Q: What does r2SCAN meta-GGA give for Mg4CuAg2 (space group R-3m)?
A: The intrinsic resistivity at 300 K is 6.7 micro-ohm cm.

Task: estimate the DFT-LDA result for YScS2 (space group P4/mmm).
Answer: density of states within about 0.4 eV of the Fermi energy 0.483 states/eV per atom, Hill shear modulus 54.96 GPa, Hill-averaged Young's modulus 141.8 GPa, ω_max(Γ) of the simulation cell 356.2 cm-1, energy relative to the composition-weighted average of ScS and YS in their Fm-3m forms 44.34 meV atom⁻¹ and ν_VRH 0.290

Task: estimate the GGA-PBEsol result for Pt2B (space group P6_3/mmc).
Answer: density of states within about 0.2 eV of the Fermi energy 0.572 states/eV per atom, free-carrier plasma energy averaged over all directions 6.018 eV, ωp (basal plane) 6.253 eV, bare c-axis plasma frequency ωp,c 5.517 eV, ρ × λ (directional average) 7.891 10⁻¹⁶ Ω m² and (ρλ)_ab 7.321 10⁻¹⁶ Ω m²

Task: estimate the PET-OMAD-S (machine-learned potential) result for La2AlSi2 (space group Immm).
Answer: formation energy from the elements -0.67 eV per atom

Q: What does r2SCAN meta-GGA give for BiTe (space group Fm-3m) (lattice fixed to that of InTe) (remark: without LO-TO splitting)?
A: The highest-frequency Γ mode without LO–TO splitting is 129 cm-1.
Experimentally, BiTe (P-3m1) has a highest zone-centre phonon of 128 cm⁻¹ (film, Raman at room temperature).

Task: estimate the r²SCAN+D3(BJ) result for Ca2GeSiN4 (space group I-4) (remark: without LO-TO splitting).
Answer: highest-frequency Γ mode without LO–TO splitting 864 cm-1

Task: estimate the HSE06 hybrid DFT result for Au4Mg3In5 (space group P-43m) (remark: without LO-TO splitting).
Answer: highest-frequency Γ mode without LO–TO splitting 211 cm-1

Task: estimate the r2SCAN meta-GGA result for TiAg (space group Pmma) (biaxially strained by -2.4% in the (010) plane).
Answer: atomic volume 16.8 Å³/atom
Measurements on unstrained TiAg (P4/mmm) find a volume of 17.17 Å³/atom (diffraction).